Simulation summary

orthorhombic Mg2Ir2Al intermetallic (Immm) by hybrid DFT (HSE06) -> calculated band gap 0.00 eV
Sc2Ti3N4 (P-3m1), on the lattice of Sc2Hf3N4 by hybrid DFT (HSE06) (remark: doubtful) -> density of states within about 0.2 eV of the Fermi level 0.333 states/eV per atom
AlVO4 (F-43m), at 4.5 GPa by SCAN+rVV10 -> volume 20.1 Å³ per atom
Ni2AuCu3 (P4/mmm) by SCAN (remark: doubtful: it includes the strain energy of another functional's geometry) -> formation energy 0.07 eV per atom
Li2RaSiSe4 (I-42m) by DFT (PBEsol) -> elastic Debye temperature 217.4 K
Ga2InN2Sb (Cm) by AM05 -> density of states within about 0.2 eV of the Fermi level 0.250 states/eV per atom
rhombohedral OSSr2 (R-3m) by HSEsol -> calculated band gap 3.26 eV
Au4In2SnBi3Sb2 (I-42m) by DFT (PBEsol) -> density of states within about 0.4 eV of the Fermi level 0.423 states/eV per atom, highest zone-centre vibration of the computed cell 137.8 cm⁻¹, energy of mixing from Au2InSn2Sb and Au2InBi2Sb in the P-4m2 structure -1.692 meV/atom
trigonal I2Sr2Te (P-3m1), +2% biaxial strain in the (0001) plane, other dimensions held by vdW-DF-cx -> energy relative to the unstrained cell 4.679 meV/atom, mean in-plane stress, positive in tension 0.857 GPa
Mg5SSeTe3 (R3m), +1.6% uniaxial strain along [0001], other dimensions held by GW (G0W0 from PBEsol) -> calculated smallest direct gap 2.709 eV
A15 Nb3Pt (Pm-3n) by DFT (r2SCAN) -> formation energy -0.46 eV per atom
awaruite (FeNi3) by WC -> density of states within about 0.2 eV of the Fermi level 0.753 states/eV per atom, mean Fermi velocity 2.940 10⁵ m/s, spin polarisation near the Fermi level -57.93 %, largest spin moment on one atom 2.871 μB; vs lab value: ordered moment = 2.97 μB (for Fe, neutron diffraction)
La2GeTiO6 (R-3) by PBEsol+U -> calculated band gap 1.59 eV
tetragonal NbTi2Ru3 intermetallic (P4/mmm) by hybrid DFT (HSE06) -> volume 14.6 Å³ per atom
HfWSn (I4/mmm) by N12 -> volume 19.6 Å³ per atom
rhombohedral nickel stannate (NiSnO3) (R-3), -2.25% uniaxial strain along [11-20] by B3LYP -> volume 11.4 Å³ per atom